Computed values

cubic CaTiO3 (Pm-3m) was studied in HSE03, where its calculated band gap equals 3.2 eV. Experimentally, CaTiO3 (orthorhombic, Pnma) has a band gap of 3.6 eV.
L12 Cu3Ag (Pm-3m) (+2% biaxial strain in the (001) plane, other dimensions held) was studied in rVV10 (remark: doubtful), where its mean magnitude of the group velocity on the Fermi surface equals 8.524 10⁵ m/s.
rhombohedral Be3MgS2Te2 (R3m) was studied in vdW-DF-cx, where its directionally averaged hole effective mass (harmonic mean) equals 0.383 mₑ.
Within DFT (r2SCAN), hexagonal Y5Si3C (P63/mcm) is found to have a cell volume per atom of 22 Å3/atom.
trigonal PbGe2 (P-3m1) was studied in PET-OMAD-S (machine-learned potential), where its K_0 equals 46 GPa.
CdZnSe2 (P3m1) (-3% uniaxial strain along [1-100]) was studied in Stillinger-Weber (force field), where its total energy per atom referenced to zero strain equals 6.373 meV atom⁻¹ and its uniaxial tensile stress (negative in compression) equals -2.635 GPa.
A 2D sheet of ReMoS4 (-0.8% in-plane uniaxial strain perpendicular to the shortest lattice vector) was studied in DFT-PBEsol, where its in-plane lateral strain equals 0.136 %.
Within DFT-PBE, In2CO (Imma) is found to have a theoretical density of 7.715 g/cm3, a ⟨d_NN⟩ of 2.361 Å, a length of lattice vector a of 6.775 Å, a lattice constant b of 9.748 Å and a length of lattice vector c of 6.717 Å.
Within DFT-PBEsol, Ga2PAs (P3m1) is found to have a cell volume per atom of 21 Å3/atom.
Within PW91, orthorhombic NbWO4 (Cmmm) ((001) biaxial strain, ε_∥ = +3%, ε_⊥ = 0) is found to have a mean density of states in a window of roughly ±0.2 eV centred on E_F of 0.534 states/eV per atom.
tetragonal In8Te3Se2S3 (P4mm) was studied in SevenNet-0 (machine-learned potential) (remark: without LO-TO splitting), where its top zone-centre optical mode equals 162 cm-1.
Within PBE+D3(BJ), hexagonal WO2 (P63/mmc) is found to have a wavenumber of the lowest-lying optical phonon at the Brillouin zone centre (negative if imaginary) of 21.39 cm-1.
HfTiN2 (P-6m2) (-2% biaxial strain in the (11-20) plane) was studied in DFT-PBEsol, where its mean density of states in a window of roughly ±0.2 eV centred on E_F equals 0.239 states/eV per atom, its total energy per atom referenced to zero strain equals 17.39 meV atom⁻¹ and its ⟨σ_∥⟩ (tension positive) equals -13.66 GPa.
Within DFT-PBEsol, rhombohedral TaAl5 (R-3c) (+1.5% uniaxial strain parallel to [0001]) is found to have a cell volume per atom of 16 Å3/atom.
tetragonal TiSi3C4 (P-4m2) (+1.2% uniaxial strain parallel to [001]) was studied in DFT-PBEsol, where its length of lattice vector a equals 3.116 Å, its length of lattice vector c equals 9.086 Å, its theoretical density equals 3.392 g/cm3, its ⟨d_NN⟩ equals 1.910 Å, its d_min(Ti–first shell) equals 2.016 Å and its maximum distance from Ti to its first-shell neighbors equals 2.016 Å.
Within DFT-PBEsol, cubic BaTiPt4 (F-43m) (remark: doubtful) is found to have a mean density of states in a window of roughly ±0.2 eV centred on E_F of 0.826 states/eV per atom.
Within PET-OMat-S (machine-learned potential), hexagonal Ag3Cu2In (P-6m2) (biaxial ε_∥ = +1.5%, (0001) plane) is found to have a cell volume per atom of 17 Å3/atom.
InSbS3 (R3m) was studied in PET-OMAD-S+D3(BJ) (machine-learned potential), where its wavenumber of the lowest-lying optical phonon at the Brillouin zone centre (negative if imaginary) equals 59.12 cm-1.
Within DFT-PBEsol, monoclinic HfGeSi4N8 (Pm) (+0.75% uniaxial strain parallel to [010]) is found to have a length of lattice vector a of 7.842 Å, a lattice constant b of 3.034 Å, a length of lattice vector c of 7.865 Å, a theoretical density of 4.777 g/cm3, a ⟨d_NN⟩ of 1.763 Å and a d_min(Hf–first shell) of 1.952 Å.
Within DFT (r2SCAN), γ′-Fe4C (Pm-3m) (remark: doubtful) is found to have a cell volume per atom of 11 Å3/atom.
Within DFT-PBE, a 2D sheet of CrBi2S2Te2 (both in-plane lattice constants changed by +4.5%) is found to have a magnetic moment of 0.6 μB per atom.
orthorhombic LiSr2Fe3O6 (Fmmm) was studied in PBE+U, where its calculated E_g sampled on the k-grid (possibly larger than the full-zone gap, set to 0 when less than 0.1 eV) equals 0.00 eV.
Within DFT (r2SCAN), trigonal Sn2Si4CGe5 (P3m1) is found to have a formation energy from the elements of 0.3 eV per atom.
Within DFT-PBE, hexagonal FeSb (P63/mmc) (remark: not the ground state) is found to have a mean density of states in a window of roughly ±0.2 eV centred on E_F of 1.169 states/eV per atom, a mean magnitude of the group velocity on the Fermi surface of 2.571 10⁵ m/s, a degree of spin polarisation around E_F of -51.32 % and a maximum atom-resolved spin moment of 2.102 μB.
monoclinic VCuBr2F (P2/m) was studied in DFT-PBEsol, where its formation energy from the elements equals -0.9 eV per atom.
Within PBE+D3, CsRbCl2 (R-3m) is found to have a G_H of 6.32 GPa, a Young's modulus E in the Hill approximation of 16.09 GPa, a single-crystal elastic constant C11 of 19.68 GPa, a single-crystal elastic constant C12 of 6.58 GPa and a single-crystal elastic constant C13 of 9.06 GPa.
Ca2Cd6SiGe (P4mm) (-0.8% uniaxial strain along [001]) was studied in DFT-PBEsol, where its length of lattice vector a equals 6.203 Å, its length of lattice vector c equals 5.961 Å, its theoretical density equals 6.193 g/cm3, its ⟨d_NN⟩ equals 2.761 Å, its d_min(Ge–first shell) equals 2.574 Å and its maximum distance from Ge to its first-shell neighbors equals 2.753 Å.
Cd3SSe2 (I4/mmm) was studied in r2SCAN+rVV10 (remark: doubtful: so small a gap may close between the k-points), where its calculated band gap equals 0.1 eV.
CuO (P4/nmm) was studied in LDA+U, where its calculated band gap equals 0.0 eV.
Within PET-MAD-S 1.6 (machine-learned potential), hcp Ru (at p = 8 GPa) is found to have a cell volume per atom of 13 Å3/atom. Measurements on Ru (P63/mmc) at ambient pressure find a volume of 13.55 Å³/atom (diffraction).
monoclinic ZnI2O6 (P21) (biaxial ε_∥ = -1.5%, (001) plane) was studied in DFT (r2SCAN), where its calculated minimum direct band gap equals 3.674 eV.
trigonal AlInGa2O6 (P-3m1) ((0001) biaxial strain, ε_∥ = +1%, ε_⊥ = 0) was studied in PBEsol+D3 (remark: doubtful), where its directionally averaged hole effective mass (harmonic mean) equals 1.865 mₑ.